First-principles data

Q: What does DFT (PBEsol) give for cubic Cu2LaY (Fm-3m, #225)?
A: The ΔHf is -0.13 eV per atom.

Task: estimate the DFT (PBEsol) result for monoclinic CGe7 (Cm, #8) (remark: without LO-TO splitting).
Answer: maximum zone-center phonon frequency (no LO-TO splitting) 615 cm⁻¹

Task: estimate the DFT (PBEsol) result for monoclinic AgAu3Li4S4 (C2/m, #12).
Answer: B0 41 GPa

Task: estimate the HSE06 hybrid DFT result for tetragonal AuNb2 (P4/nmm, #129).
Answer: volume 17.6 Å³/atom

Task: estimate the r2SCAN meta-GGA result for cubic barium aluminum niobate (Fm-3m, #225).
Answer: theoretical band-gap energy 3.46 eV

Q: What does MACE-MPA-0 (machine-learned potential) give for NaCdIrH6 (F-43m)?
A: The B0 is 64 GPa.

Q: What does DFT (PBEsol) give for rock-salt zinc(II) oxide (-1.5% uniaxial strain along [111], other dimensions held)?
A: The static relative permittivity is 23.3.
Experiment gives unstrained ZnO (P63mc) a static permittivity of 8.75.

Q: What does r2SCAN meta-GGA give for trigonal Nb5S6Ta (P-31m, #162)?
A: The ΔHf is -1.05 eV per atom.

Task: estimate the PET-MAD-S 1.6+D3(BJ) (machine-learned potential) result for Sc4In2YN7 (R3m).
Answer: isotropic shear modulus μ (Hill approximation) 128.5 GPa, isotropic Young's modulus in the Voigt–Reuss–Hill (VRH) scheme 314.4 GPa, elastic stiffness constant C11 380.3 GPa, elastic stiffness constant C12 99.74 GPa, elastic stiffness constant C13 88.49 GPa and elastic stiffness constant C33 389.4 GPa

Q: What does HSE06 hybrid DFT give for orthorhombic ordered KCuSe0.75S0.25 (Imm2, #44)?
A: The ΔHf is -0.84 eV per atom.

Task: estimate the DD-PBE0 result for ScSb3S6 (R-3).
Answer: theoretical band-gap energy 2.29 eV

Q: What does MACE-MPA-0 (machine-learned potential) give for rhombohedral Cd2In2O5 (R3m, #160)?
A: The isotropic shear modulus μ (Hill approximation) is 26.11 GPa, the isotropic Young's modulus in the Voigt–Reuss–Hill (VRH) scheme is 72.90 GPa, the elastic stiffness constant C11 is 157.9 GPa, the elastic stiffness constant C12 is 118.4 GPa, the elastic stiffness constant C13 is 79.60 GPa and the elastic stiffness constant C33 is 179.4 GPa.

Q: What does vdW-DF3-opt1 give for monoclinic Be2F3I (Cm, #8)?
A: The ΔHf is -2.59 eV per atom.

Task: estimate the optB86b-vdW result for HfPt2Te6 (R-3).
Answer: mean density of states in a window of roughly ±0.2 eV centred on EF 0.369 states/eV per atom

Task: estimate the DFT (PBEsol) result for tetragonal HfTe4 (P4/mcc, #124).
Answer: B0 30 GPa

Task: estimate the r2SCAN+rVV10 result for monoclinic bismuth(III) selenide (P21/m, #11).
Answer: ΔHf -0.42 eV per atom
Experiment gives Bi2Se3 (R-3m) a formation enthalpy of -139.6 kJ/mol, or -0.2894 eV/atom (powder, 298 K, EMF of concentration cells).

Task: estimate the DFT (PBEsol) result for monoclinic Br4InKTl2 (P2/m, #10) (-1.6% biaxial strain in the (100) plane).
Answer: frequency of the lowest Γ-point optical mode (negative values denote imaginary frequencies) 17.89 cm⁻¹, average ε∞ 4.944 and direction-averaged n(0) 2.224

Q: What does DFT (PBEsol) give for cubic CoCuMo6 (Pm-3, #200) (remark: doubtful)?
A: The maximum atom-resolved spin moment is 0.605 μ_B.

Task: estimate the PBE0+SOC result for CaAg2S2 (P-3m1).
Answer: theoretical band-gap energy 2.62 eV

Q: What does HSE06 hybrid DFT give for tetragonal BCo2GeLa (I4mm, #107)?
A: The theoretical band-gap energy is 0.00 eV.

Task: estimate the r2SCAN meta-GGA result for rhombohedral zinc hexafluorozirconate (R-3, #148).
Answer: volume 16.2 Å³/atom

Q: What does r2SCAN meta-GGA give for orthorhombic ordered Cs2MgPbAs1.5P0.5 (Fmm2, #42)?
A: The ΔHf is -0.50 eV per atom.

Q: What does EAM (force field) give for trigonal Ag2Cu3Ni (P-3m1, #164) (+2% uniaxial strain along [0001], other dimensions held)?
A: The frequency of the lowest Γ-point optical mode (negative values denote imaginary frequencies) is 39.22 cm⁻¹.

Q: What does HSE06 hybrid DFT give for tetragonal CuKNa4O2Se (P4/mmm, #123) (+3% uniaxial strain along [001], other dimensions held)?
A: The theoretical minimum vertical band gap is 2.756 eV.

Q: What does TASK give for wurtz-stannite Ag2CdS4Si (+2.4% shear strain between [010] and [100])?
A: The theoretical minimum vertical band gap is 2.458 eV.
As measured, unstrained Ag2CdS4Si (Pmn21) has a band gap of 2.56 eV (powder, diffuse reflectance).

Q: What does HSE06 hybrid DFT give for trigonal C2HfN2Ta3 (P3m1, #156)?
A: The mean density of states in a window of roughly ±0.2 eV centred on EF is 0.281 states/eV per atom.

Task: estimate the DFT (PBEsol) result for tetragonal GaInS4Sr (P4/nbm, #125) (remark: without LO-TO splitting).
Answer: maximum zone-center phonon frequency (no LO-TO splitting) 370 cm⁻¹

Q: What does r2SCANh give for tetragonal FeNb2PtSn2 (I-42d, #122) (+1.5% biaxial strain in the (100) plane)?
A: The volume is 19.0 Å³/atom.

Task: estimate the TPSS result for Hf2Sn2O (P-3m1).
Answer: volume 19.7 Å³/atom

Q: What does SevenNet-0 (machine-learned potential) give for triclinic ordered LiCaBr1.5Cl1.5 (P1, #1)?
A: The volume is 27.0 Å³/atom.

Task: estimate the rVV10 result for hexagonal AsHfNbP (P-6m2, #187) (on the lattice of HfZrAsP).
Answer: mean density of states in a window of roughly ±0.2 eV centred on EF 0.499 states/eV per atom

Q: What does AK13 give for tetragonal Cd2Hg2Se5Sn (I-4m2, #119) (remark: doubtful)?
A: The average ε∞ is 7.555 and the direction-averaged n(0) is 2.749.